Simulation summary

## V4BeCdO8 (F-43m, cubic)
SevenNet-l3i5 (machine-learned potential) results
remark: without LO-TO splitting
highest zone-center phonon frequency: 669 cm⁻¹

## GaAgO2 (P3m1, trigonal)
LDA results
remark: without LO-TO splitting
highest zone-center phonon frequency: 745 cm⁻¹
measured: GaAgO2 (3-layer polytype, R-3m): highest zone-centre phonon = 674 cm⁻¹ (powder, Raman)

## ZnCaCd2Mg2Se6 (Cm, monoclinic)
r²SCAN results
remark: without LO-TO splitting
highest zone-center phonon frequency: 301 cm⁻¹

## ordered MoS0.5Se1.5, two-dimensional (2D) nanosheet
GFN1-xTB (tight binding) results
remark: without LO-TO splitting
highest zone-center phonon frequency: 356 cm⁻¹

## SnCd7S4Se4 (Cmmm, orthorhombic)
MACE-MPA-0 (machine-learned potential) results
remark: without LO-TO splitting
highest zone-center phonon frequency: 196 cm⁻¹

## K5AgS3 (P-62m)
LDA results
remark: without LO-TO splitting
highest zone-center phonon frequency: 271 cm⁻¹

## MoSSe (P-6m2), +1% uniaxial strain along [0001]
PBE+D3(BJ) results
remark: without LO-TO splitting
highest zone-center phonon frequency: 456 cm⁻¹
measured: MoSSe (Janus 2H-type monolayer, P3m1): highest zone-centre phonon = 444 cm⁻¹ (monolayer, 10 K, Raman)

## ZnCd2Se2Te (P3m1)
PET-OMAD-S (machine-learned potential) results
remark: without LO-TO splitting
highest zone-center phonon frequency: 214 cm⁻¹

## Pb3ZnO4 (I4mm, tetragonal)
optB88-vdW results
remark: without LO-TO splitting
highest zone-center phonon frequency: 516 cm⁻¹

## B2 AlRu (Pm-3m, cubic), P = 6 GPa
r²SCAN results
remark: without LO-TO splitting
highest zone-center phonon frequency: 341 cm⁻¹

## cubic TiSrO3, (001) in-plane biaxial strain of +4.5%
LDA results
remark: without LO-TO splitting
highest zone-center phonon frequency: 565 cm⁻¹
measured: unstrained TiSrO3 (cubic perovskite, Pm-3m): highest zone-centre phonon = 546 cm⁻¹ (earlier experimental reports)

## Ti2YLaO6 (P-3m1, trigonal)
MACE-MPA-0 (machine-learned potential) results
remark: without LO-TO splitting
highest zone-center phonon frequency: 607 cm⁻¹

## TaSi (P63/mmc, hexagonal), P = 4.5 GPa
MACE-MPA-0 (machine-learned potential) results
remark: without LO-TO splitting
highest zone-center phonon frequency: 457 cm⁻¹

## MgRuSb2 (R3m)
PET-OMat-S (machine-learned potential) results
remark: doubtful: it relaxed to a cell whose proportions differ from the given one's by over 8%; without LO-TO splitting
highest zone-center phonon frequency: 248 cm⁻¹

## Pb2SiGe3 (Cm)
PET-OMat-S (machine-learned potential) results
remark: without LO-TO splitting
highest zone-center phonon frequency: 331 cm⁻¹

## CaMg2Bi2 (P-3m1)
SevenNet-0 (machine-learned potential) results
remark: without LO-TO splitting
highest zone-center phonon frequency: 185 cm⁻¹

## WC-type NbN (P-6m2, hexagonal), +3% [1-100] uniaxial strain
PBE results
remark: without LO-TO splitting
highest zone-center phonon frequency: 504 cm⁻¹

## B1 ScS, (110) in-plane biaxial strain of -1.5%
PBEsol results
remark: without LO-TO splitting
highest zone-center phonon frequency: 357 cm⁻¹

## Zr2Ba3Te7 (I4/mmm, tetragonal)
SevenNet-l3i5 (machine-learned potential) results
remark: without LO-TO splitting
highest zone-center phonon frequency: 186 cm⁻¹

## NbZr2HfO8 (P-4m2, tetragonal)
SevenNet-0 (machine-learned potential) results
remark: without LO-TO splitting
highest zone-center phonon frequency: 593 cm⁻¹

## wurtzite GaAs (P63mc, hexagonal), uniaxially strained by -2.4% along [1-100], zero transverse strain
PBEsol results
remark: without LO-TO splitting
highest zone-center phonon frequency: 278 cm⁻¹
measured: GaAs (P63mc): highest zone-centre phonon = 267 cm⁻¹ (nanostructure, Raman scattering at room temperature)

## NaMnF3 (Pm-3m)
PBE results
remark: not the ground state; without LO-TO splitting
highest zone-center phonon frequency: 403 cm⁻¹

## NbSe2, two-dimensional (2D) nanosheet, in-plane strain: +1.5%, biaxial
LDA results
remark: without LO-TO splitting
highest zone-center phonon frequency: 285 cm⁻¹

## Ge2Si (C2/m, monoclinic)
LDA results
remark: without LO-TO splitting
highest zone-center phonon frequency: 472 cm⁻¹